How well do first-principles methods describe K2ZrO3 (Pnma)?

### Density
| source | value | notes |
|---|---|---|
| r2SCAN meta-GGA | 3.38 g/cm³ | calculated |
| HSE06 hybrid DFT | 3.34 g/cm³ | calculated |
| HSE06+D3 | 3.53 g/cm³ | calculated |
| r²SCAN+rVV10 | 3.44 g/cm³ | calculated |
| lab | 3.3 g/cm³ | single crystal, X-ray density, X-ray diffraction |

### Volume
| source | value | notes |
|---|---|---|
| r²SCAN+rVV10 | 17.48 Å³/atom | calculated |
| DFT (PBEsol) | 17.6 Å³/atom | calculated |
| r2SCAN meta-GGA | 17.81 Å³/atom | calculated |
| PET-OMAD-S (machine-learned potential) | 17.49 Å³/atom | calculated |
| HSE06 hybrid DFT | 18.01 Å³/atom | calculated |
| HSE06+D3 | 17.05 Å³/atom | calculated |
| lab | 18.20 Å³/atom | diffraction |